DFT results

- RhAu₃Sn₄ (#164): r²SCAN+rVV10, from the optical spectrum intraband plasma frequency 6.37 eV
- LaNi₂Si₂ (#139): DFT (r2SCAN) current spin polarization P (majority minus minority) 0.0 %, lowest Drude plasma frequency in any crystal direction 4.36 eV, ħω_p (largest principal component) 5.10 eV, resistivity–mean free path product 11.5 10⁻¹⁶ Ω m², minimum ρλ over the transport axes 10.4 10⁻¹⁶ Ω m², (ρλ)_max (worst axis) 12.1 10⁻¹⁶ Ω m²
- BaZnSn₃ (#107): DFT (r2SCAN) mass density 6.47 g/cm³, energy relative to competing phases 43 meV per atom, cohesive energy E_c 3.06 eV atom⁻¹, total density of states (TDOS) at E_F 0.35 per eV per atom
- LiSbS₂ (#43): r²SCAN+rVV10 atomic volume 20.5 A^3/atom
- RbBr2Cl (Pnma): r²SCAN+rVV10 mass density 3.68 g/cm³, energy relative to competing phases -20 meV per atom, cohesive energy E_c 2.47 eV atom⁻¹
- NaCa3SnSb (Pmn21): DFT (r2SCAN) atomic volume 30.7 A^3/atom
- Cs₂AgSbCl₆ double perovskite (#225): an optimally tuned hybrid (PBE-based) optimally tuned short-range exact-exchange fraction 39.3 %, Wannier spread Ω of the orbital used for tuning 1.59 Å²
- Tl₄BaI₆ (#128): r²SCAN+rVV10 atomic volume 40.4 A^3/atom
- LaSiP₃ (#14): DFT (r2SCAN) mass density 3.90 g/cm³, energy relative to competing phases 5 meV per atom, cohesive energy E_c 4.62 eV atom⁻¹
- ClO2F7 (C2): r²SCAN+rVV10 formation energy -0.48 eV atom⁻¹
- Tl₂Mo₃Te₃ (#187): r²SCAN+rVV10 formation energy -0.20 eV atom⁻¹
- demicheleite-(Cl) (BiSCl): HSE06+D3 formation energy -0.76 eV atom⁻¹ [lab value: formation enthalpy -208 kJ/mol (give or take 0.023, at 298 K, from decomposition pressures)]
- GePBr₇ (#160): DD-r²SCANH with spin-orbit coupling calculated bandgap 4.34 eV
- MnP-type NiSi: DFT (PBEsol) line resistivity at 8 nm linewidth and 300 K (square cross-section) 16.9 μΩ-cm
- TaH₂ (#186): DFT (PBEsol) formation energy -0.23 eV atom⁻¹
- B1 LiH, temperature: 600, bands: hse06, doping: 20: Boltzmann transport with scattering in proportion to the density of states (r²SCAN's bands fitted to HSE06's, with spin-orbit coupling) n-type Seebeck coefficient S (n = 10²⁰ cm⁻³, T = 600 K, scattering rate ∝ DOS) -156 μV/K, Seebeck coefficient at 600 K and a hole concentration of 10²⁰ cm⁻³ (scattering rate proportional to the DOS) 266 μV/K
- Li₂RuSi (#129): DFT (PBEsol) calculated bandgap 0.00 eV
- Hg₃TiSe₂F₆ (#164): r²SCAN+D4 calculated bandgap 3.11 eV
- Pd₂CuZn (#123): DFT (r2SCAN) formation energy -0.41 eV atom⁻¹
- CaF (#129): DFT (r2SCAN) phonon-limited resistivity at 300 K along the most conductive direction (r2SCAN) 4.16 μΩ-cm, ratio of the largest to the smallest principal resistivity calculated with r2SCAN 85.47, phonon-limited resistivity at 77 K from the Ziman formula (r2SCAN) 0.85 μΩ-cm, r2SCAN phonon-limited TCR at 300 K 0.376 % per K, Drude relaxation time at 300 K (r2SCAN) 62.1 fs, r2SCAN plasma frequency 3.56 eV
- BaUO2Br6 (P21): hybrid DFT (HSE06) calculated bandgap 2.93 eV
- Zn₃SeS₂ (#44): hybrid DFT (HSE06) magnetization M 0.00 μB per atom
- InGe7 (P-43m), element: In: PBEsol, harmonic softest optical mode frequency at q = 0 in GGA-PBEsol (negative if unstable) 54 cm^-1, GGA-PBEsol frequency of the top Gamma-point phonon excluding the LO shift 244 cm^-1, lowest phonon frequency at cell-doubling q-points (PBEsol, negative if imaginary) 44 cm^-1, GGA-PBEsol frequency of the leading phonon instability (negative, 0 if absent) 0 cm^-1, maximum lattice vibrational frequency at the PBEsol level 244 cm^-1, mean vibrational frequency calculated with the PBEsol functional 157 cm^-1
- RbKO (#62): DFT (r2SCAN) dn_avg/dP 3.54 10⁻³ per GPa, stress-optical constant C_max 2.94 per TPa, largest longitudinal-mode acousto-optic figure of merit 0.44 10⁻¹⁵ s³/kg, maximum Brillouin figure of merit n⁷p²/(ρv) 12.8 10⁻⁹ m² s/kg
- ZrOsTe (#216): r²SCAN, of the electrons alone refr. index 4.137, linear birefringence 0.000
- BaC4O4 (P4/mcc): DFT (r2SCAN) formation energy -1.21 eV atom⁻¹
- SbI₂F₆ (#69): DFT (r2SCAN) transparency bandwidth above the lowest plasmon energy 2.59 eV, bandwidth of hyperbolic dispersion 3.88 eV, chroma in the L*a*b* color space 3, perceptual lightness L* 67, a* (redness/greenness) 1, CIELAB yellow-blue coordinate b* 2
- KBF₄ (#63): r²SCAN+rVV10 mass density 2.31 g/cm³, energy relative to competing phases 33 meV per atom, cohesive energy E_c 5.05 eV atom⁻¹ [lab value: KBF4 (orthorhombic, Pnma): density 2.505 g/cm³]
- MgPd₂Ag (#225): DFT (r2SCAN) phonon-limited resistivity at 300 K along the most conductive direction (r2SCAN) 3.55 μΩ-cm, ratio of the largest to the smallest principal resistivity calculated with r2SCAN 1, phonon-limited resistivity at 77 K from the Ziman formula (r2SCAN) 0.68 μΩ-cm, r2SCAN phonon-limited TCR at 300 K 0.35 % per K, Drude relaxation time at 300 K (r2SCAN) 39.4 fs, r2SCAN plasma frequency 5.91 eV
- Ti₆Ru₇Sb₃ (#156): r²SCAN, from the Fermi surface mean free-carrier plasma frequency ω_pl 1.14 eV
- Li₆SiAs (#123): a learned potential, on a structure that the potential relaxed and DFT didn't MLIP-relaxed volume (no DFT relaxation) 14.32 A^3/atom, MLIP formation energy (MLIP-relaxed structure, no DFT relaxation) -0.491 eV atom⁻¹, ML-potential decomposition energy (negative if stable, structure relaxed by the potential and not by DFT) 57 meV per atom
- LuMgSn (#139): r²SCAN+rVV10 average C_abs/V of a small sphere in water (λ = 700–1350 nm) 6.6 μm² per μm³, average C_abs/V of a small sphere in water (λ = 400–700 nm) 14.1 μm² per μm³